Computed values

Calculations on a random solid solution of Ca₁.₅Sr₂.₅IrO₆ (space group R3̄c, no. 167) with r2SCAN yield a volume of 14.1 Å^3/atom.
Calculations on C₄H₂N₅NaO (space group P2₁/c, no. 14) with r2SCAN+rVV10 yield a volume of 13.3 Å^3/atom. Experimentally, it has a volume of 13.81 Å³/atom (200 K, diffraction).
Calculations on a random solid solution of MgₓAg₁₋ₓTe (x = 0.938) (space group P6₃mc, no. 186) with r2SCAN+rVV10 yield a volume of 33.3 Å^3/atom.
With r2SCAN+rVV10, we obtain for NaGeP (space group R3m, no. 160) a volume of 21.4 Å^3/atom.
With r2SCAN+rVV10, we obtain for TlBr₃ (space group C2/m, no. 12) a volume of 32.2 Å^3/atom.
With r2SCAN, we obtain for a random solid solution of (TiₓZr₁₋ₓ)₂Cu (x = 0.238) (space group I4/mmm, no. 139) a volume of 18.3 Å^3/atom.
Calculations on Fr₂ZrW₃O₁₂ (space group C2, no. 5) with r2SCAN+U yield a volume of 16.1 Å^3/atom.
Calculations on a random solid solution of AgInₓAl₁₋ₓTe₂ (x = 0.9) (space group I4̄2d, no. 122) with r2SCAN+rVV10 yield a volume of 33.1 Å^3/atom.